DFT results

compound & symmetry & case & functional & remark & magnetic moment [μ_B/atom] & observed \\
\hline
CrCo$_{2}$CuO$_{4}$ & C2/m, monoclinic & - & DFT-r2SCAN & - & 0.6 & - \\
V2CoPd9 & P4/mmm & - & DFT-PBEsol & - & 0.3 & - \\
Co$_{4}$RhRu & C2/m, monoclinic & - & DFT (LDA) & - & 1.2 & - \\
NbCrSrBaO$_{6}$ & F$\bar{4}$3m, cubic & FM state & DFT-r2SCAN & - & 0.3 & - \\
V$_{2}$W$_{2}$STe$_{7}$ & P3m1, trigonal & biaxial ε$_{∥}$ = -1%, (0001) plane & rev-vdW-DF2 & - & 0.1 & - \\
MnIr & P4/mmm, tetragonal & shear strain of +2.4% between the [110] and [001] directions & WC & - & 0.0 & - \\
Fe$_{2}$As$_{2}$O$_{7}$ & P2$_{1}$/c, monoclinic & with the lattice vectors of Fe$_{2}$P$_{2}$O$_{7}$ & TASK & - & 0.7 & - \\
GaNiF$_{5}$ & Immm, orthorhombic & with the lattice vectors of ZnGaF$_{5}$ & PBEsol+U & - & 0.3 & - \\
MnB$_{2}$SiO$_{6}$ & R$\bar{3}$, rhombohedral & - & DFT-r2SCAN & - & 0.5 & - \\
Sn$_{2}$VSe$_{6}$ & C2/m, monoclinic & +3% [010] uniaxial strain, lateral dimensions fixed & MS-PBEl & - & 0.1 & - \\
Hg2CuTi-type CoMn$_{2}$Ge & - & uniaxially strained by +3.6% along [110] & DFT-r2SCAN & - & 1.8 & unstrained CoMn2Ge (F-43m): saturation moment per atom 0.7475 μB (polycrystal, 5 K, SQUID) \\
Ag2CoSnS4 & I-4 & -0.5% biaxial strain in the (001) plane & r2SCAN+rVV10 & - & 0.0 & - \\
Pt$_{3}$Cr & P6$_{3}$/mmc, hexagonal & AFM ↑↑↓↓ & DFT-PBEsol & - & 0.0 & Pt3Cr (Cu3Au type, Pm-3m): saturation moment per atom 0.545 μB (0 K, ordered state) \\
CrLaSe$_{3}$ & R$\bar{3}$, rhombohedral & - & DFT-PBEsol & - & 0.0 & - \\
Sc2TiGe & Cmcm & on the lattice of TiNb2Ge & DFT-PBEsol & - & 0.3 & - \\
Mg2MnGa3 & R-3m & - & r2SCAN+rVV10 & - & 0.0 & - \\
Ni$_{3}$Co & I4/mmm, tetragonal & - & HISS & - & 1.0 & Co0.25Ni0.75 (alloy, Fm-3m): saturation moment per atom 0.89 μB \\
Fe2AlB2 & Cmmm & - & PBEsol+SOC & - & 0.5 & saturation moment per atom 0.48 μB (2 K, saturation magnetisation) \\
TmZnIn & P63/mmc & - & optPBE-vdW & - & 0.4 & - \\
Fe3Ir8 & C2/m & +2.25% shear strain between [001] and [010] & DFT-PBEsol & - & 0.6 & - \\
HgAgCr$_{4}$Se$_{8}$ & F$\bar{4}$3m, cubic & AFM ↑↑↓↓ & DFT-HSE06 & - & 0.0 & - \\
Mn$_{2}$CAs$_{2}$O$_{2}$ & C2/m, monoclinic & - & r2SCAN+rVV10 & - & 0.0 & - \\
RuTl$_{2}$Cl$_{2}$Br$_{4}$ & C2/m, monoclinic & biaxial ε$_{∥}$ = -2.25%, (010) plane & SOGGA & - & 0.2 & - \\
Ir$_{4}$Fe$_{3}$Si & I4/mmm, tetragonal & - & DFT-r2SCAN & not the ground state; doubtful: it relaxed to a cell whose proportions differ from the given one's by over 8% & 1.5 & - \\
MnGaGe & P4/nmm & +2.4% biaxial strain in the (001) plane & WC & - & 0.5 & unstrained MnGaGe (Cu2Sb type, P4/nmm): saturation moment per atom 0.553 μB \\
AlCu$_{5}$Co$_{2}$ & R$\bar{3}$m, rhombohedral & uniaxially strained by +1.5% along [0001] & DFT-r2SCAN & - & 0.5 & - \\
GaCo$_{2}$Mn$_{4}$Si & P$\bar{4}$m2, tetragonal & - & DFT-r2SCAN & doubtful: the run may have ended in a false, metastable or unconverged electronic or spin state & 1.6 & - \\
MnCdNa$_{2}$Cl$_{6}$ & R3, rhombohedral & - & DFT-r2SCAN & - & 0.5 & - \\
Co$_{2}$Mn & Fd$\bar{3}$m, cubic & - & DFT-r2SCAN & - & 2.5 & - \\
Mn$_{2}$GeCl$_{6}$ & C2/m, monoclinic & - & r2SCAN+rVV10 & - & 1.1 & - \\
RuNiF6 & R-3 & - & AM05 & - & 0.5 & - \\
SnCr$_{2}$Ag$_{2}$S$_{6}$ & C2/m, monoclinic & 33% unlike-species pairs, C2/m ordering & DFT-PBEsol & - & 0.5 & - \\